A nanosheet of vanadium(IV) oxybromide (Immm) (2 layers) was studied in r²SCAN+rVV10, where its net magnetization equals 0.25 μB per atom.
Al<sub>In</sub><sup>0</sup> (site 1 of 2) in In<sub>2</sub>AlN<sub>3</sub> (P6<sub>3</sub>mc) (48-atom cell, from the pure elements) was studied in PBEsol, where its defect formation energy equals -2.93 eV.
Within HSE06, a slab cut parallel to the (110) plane of Sc<sub>2</sub>ZnGa (about 9 Å thick, with In for the outermost Ga) is found to have a density of states within about 0.2 eV of the Fermi energy of 0.601 states/eV per atom.
MgCoF<sub>4</sub> (Cmmm) (under +1% of biaxial strain in the (001) plane ({001} on the underlying tetragonal axes)) was studied in PBEsol+DMFT, where its largest paramagnetic-state d-shell local moment at long times equals 2.939 μB and its largest instantaneous d-shell magnetic moment equals 2.949 μB.
Within HSE12s, Ag<sub>Cu</sub> (site 1 of 4) in Cu<sub>9</sub>Sn<sub>2</sub>Sb (C2/m) (1 in 36) is found to have a density of states within about 0.4 eV of the Fermi energy of 0.194 states/eV per atom.
calcium zirconium trioxide (R3c) was studied in MACE-MPA-0+D3(BJ) (machine-learned potential), where its volume equals 13.5 Å^3/atom. In experiments on CaZrO3 (Pm-3m), the volume is 12.99 Å³/atom (diffraction).
ordered Sc<sub>2</sub>In<sub>0.5</sub>Ga<sub>0.5</sub>N (P-6m2) was studied in r2SCAN, where its lattice parameter a equals 3.247 Å and its unit-cell edge length c equals 14.40 Å.
Within LDA, Al<sub>As</sub><sup>0</sup> (site 1 of 8) in ordered Ga<sub>0.25</sub>Al<sub>0.75</sub>As (Cm) (32-atom cell) (remark: doubtful) is found to have a net spin magnetization integrated over the cell of 0.000 μB.
CaMg<sub>2</sub>Cu<sub>2</sub> (100) (I4/mmm) (8.3 Å film) was studied in PBEsol (remark: doubtful), where its density of states within about 0.2 eV of the Fermi energy equals 0.534 states/eV per atom.
O<sub>i</sub><sup>0</sup> in WGeSi (I4mm) (36-atom cell) was studied in BLYP, where its density of states within about 0.4 eV of the Fermi energy equals 0.219 states/eV per atom.
AgCrTe<sub>2</sub> (R-3m) was studied in LDA (remark: doubtful: it includes the strain energy of another functional's geometry), where its formation energy from the elements equals 0.09 eV atom⁻¹.
Within HSE12s+SOC, a slab cut parallel to the (001) plane of Lu<sub>2</sub>ZrO<sub>5</sub> (about 11 Å thick (on the ordered crystal's own axes)) is found to have a valence band maximum below the vacuum level of 5.77 eV.
Ga<sub>In</sub> (site 1 of 2) in indium monoantimonide (Cmcm) (8.33% Ga) was studied in LDA (remark: doubtful: the k-mesh, or the interpolation on it, may be too coarse), where its density of states within about 0.4 eV of the Fermi energy equals 0.382 states/eV per atom.
V substituting for Pt (site 1 of 3) in TaPt3Se6Te2 (P3m1) (1 in 9) was studied in r²SCAN+D3(BJ) (remark: doubtful), where its net spin magnetization integrated over the cell equals 0.057 μB and its spin polarization around the Fermi energy equals 18.92 %.
Mo<sub>4</sub>Co<sub>3</sub> (P6/mmm) was studied in PBEsol, where its K<sub>0</sub> equals 291 GPa.
A neutral O vacancy (site 2 of 2) in Ti2VO6 (P42/mnm) (36-atom cell) was studied in HSE03, where its calculated HOMO-LUMO gap equals 0.448 eV, its net spin magnetization integrated over the cell equals 6 μB and its largest atomic spin magnetic moment equals 1.498 μB.